First-principles data

When α-Ga₂O₃ [R3̄c] (+2.4% (101̄0) biaxial strain, out-of-plane dimension fixed) is calculated with DFT-PBEsol, the conduction-band effective mass is 0.20 m0. Experiment gives Ga2O3 (alpha (corundum, rhombohedral), R-3c) an electron mass of 0.297 m_e (film, in the basal plane, infrared ellipsometry).
We ran hybrid DFT (HSE06) on In₃P₂As [I4/mmm] (remark: doubtful: it includes the strain energy of another functional's geometry) and found that its enthalpy of formation is -0.03 eV/atom.
When La3NbO7 [Pnma] (-1.2% biaxial strain in the (100) plane) is calculated with DFT-PBEsol (remark: doubtful), the conduction-band effective mass is 1.54 m0.
We ran DFT-PBEsol on Cs₂CdClI₃ [Immm] (remark: doubtful) and found that its m_h* (harmonic average over directions) is 1.140 m0.
We ran rVV10 on GeBi₂Sb₂Se₇ [P3̄m1] and found that its stiffness matrix element C44 is 26.23 GPa and its isotropic Poisson ratio (VRH) is 0.251.
We ran BEEF-vdW on UPt₂Sn [P6₃/mmc] (+2.4% (0001) biaxial strain, out-of-plane dimension fixed) and found that its magnetization M is 0.61 μB/atom.
When Fe₆NiPtN₂ [P4/mmm] (P4/mmm ordered phase, 33% dissimilar pairs) is calculated with SevenNet-l3i5 (machine-learned potential), the average volume per atom is 11.0 Å3/atom.
When Sc3Al3WO12 [R3] is calculated with DFT (LDA) (remark: doubtful: it includes the strain energy of another functional's geometry), the enthalpy of formation is -3.45 eV/atom.
We ran DFT-PBEsol on Co₃Pb [Cmcm] (remark: without LO-TO splitting) and found that its highest-frequency Γ mode without LO–TO splitting is 269 cm⁻¹.
When La4PdCuZn2 [P-6m2] is calculated with r2SCAN+D3(BJ), the lowest q = 0 optical phonon frequency ν_opt (minus sign if imaginary) is 30.32 cm⁻¹.
We ran DFT (r2SCAN) on W₂C [P3̄1m] ((112̄0) biaxial strain, ε = -1%) and found that its mean density of states in a window of roughly ±0.2 eV centred on E_F is 0.542 states/eV per atom, its energy difference ΔE with respect to the unstrained lattice is 4.938 meV atom⁻¹ and its direction-averaged in-plane stress σ_ip (positive for tension) is -6.304 GPa.
We ran DFT-PBEsol on K2FeSe2 [Ibam] and found that its calculated bandgap is 0.32 eV.
When FeCo₂Ge [P4/mmm] ((001) biaxial strain, ε = -0.8%) is calculated with MACE-MPA-0 (machine-learned potential), the average volume per atom is 11.7 Å3/atom.
We ran DFT-PBEsol on La₃In₃ZrTe₈ [R3̄m] (using the Y₃In₃ZrTe₈ cell parameters) and found that its mean density of states in a window of roughly ±0.4 eV centred on E_F is 0.196 states/eV per atom, its G_H is 23.15 GPa, its polycrystalline Young's modulus (Hill) is 56.61 GPa, its stiffness matrix element C11 is 59.92 GPa, its stiffness matrix element C12 is 14.74 GPa and its stiffness matrix element C13 is 23.23 GPa.
When Sc₅Sb₃S [P6₃/mcm] is calculated with PET-OMAD-S (machine-learned potential), the average volume per atom is 20.6 Å3/atom.
We ran DFT-PBEsol on Cu₂CdHfSe₂Te₂ [Fmm2] and found that its enthalpy of formation is -0.40 eV/atom.
When BiNS2F6 [Cmmm] (+1.5% shear strain between [100] and [010]) is calculated with GW (G0W0 from HSE06), the calculated bandgap is 5.65 eV.
When CuAsSe4 [C2/m] (+5.4% shear strain between [100] and [010]) is calculated with DFT-PBEsol, the average nearest-neighbor distance is 2.497 Å, the d_min(Cu–first shell) is 2.464 Å and the longest Cu bond length in the first coordination shell is 2.627 Å.
We ran PET-OMat-S (machine-learned potential) on Ta2Cr3Ru [R-3m] and found that its stiffness matrix element C44 is 57.17 GPa, its isotropic Poisson ratio (VRH) is 0.380, its polycrystalline P-wave velocity is 5.038 km/s, its transverse wave speed c_T in a polycrystalline solid is 2.220 km/s and its Θ_D (elastic) is 307.8 K.
We ran DFT (r2SCAN) on Hf₂Fe₆B [Fm3̄m] and found that its mean density of states in a window of roughly ±0.2 eV centred on E_F is 1.212 states/eV per atom, its DOS spin polarization near E_F is -85.95 % and its maximum local spin moment is 1.848 Bohr magnetons.
We ran DFT (LDA) on PbInN [P4/nmm] and found that its average volume per atom is 19.4 Å3/atom.
When Sn₅S₂SeTe₂ [I4mm] is calculated with DFT (r2SCAN), the median energy of optical transitions is 1.482 eV.
When Ti₃Co₅ [Cmmm] (uniaxial [001] strain of +1%) is calculated with DFT (r2SCAN), the calculated bandgap is 0.00 eV.
When BaCaNH [P6₃mc] (uniaxial [0001] strain of +2.4%) is calculated with DFT-PBEsol (remark: doubtful: two programs disagree under PBEsol), the m_h* (harmonic average over directions) is 1.702 m0.
When Ti₃Ni₄Ge₄ [Immm] ((001) biaxial strain, ε = -0.5%) is calculated with DFT (r2SCAN), the length of lattice vector a is 3.759 Å, the lattice constant b is 6.402 Å, the length of lattice vector c is 12.44 Å, the D_calc is 7.420 g/cm^3, the average nearest-neighbor distance is 2.420 Å and the d_min(Ti–first shell) is 2.651 Å.
When HgCdSSe [Cm] is calculated with SevenNet-l3i5 (machine-learned potential) (remark: without LO-TO splitting), the highest-frequency Γ mode without LO–TO splitting is 250 cm⁻¹.
When Nb5CuAl4 [P4/mmm] is calculated with DFT (r2SCAN), the length of lattice vector a is 2.809 Å, the length of lattice vector c is 20.62 Å, the D_calc is 6.490 g/cm^3, the average nearest-neighbor distance is 2.794 Å, the d_min(Cu–first shell) is 2.759 Å and the longest Cu bond length in the first coordination shell is 2.809 Å.
When C₁₀H₇I₂NO₃S [P1̄] is calculated with DFT (r2SCAN) (remark: doubtful: it includes the strain energy of another functional's geometry), the enthalpy of formation is -0.23 eV/atom.
We ran DFT-PBEsol on MgCu₇S₅Se₃ [P3m1] and found that its average volume per atom is 18.5 Å3/atom.
When Ga6AsBi5 [C222] is calculated with DFT (r2SCAN), the enthalpy of formation is -0.07 eV/atom.
When Li₄CdN₂ [C2/m] is calculated with DFT (LDA) (remark: doubtful), the conduction-band effective mass is 0.62 m0.
We ran hybrid DFT (HSE06) on LuBiC₃N₆ [R3] and found that its average volume per atom is 16.4 Å3/atom.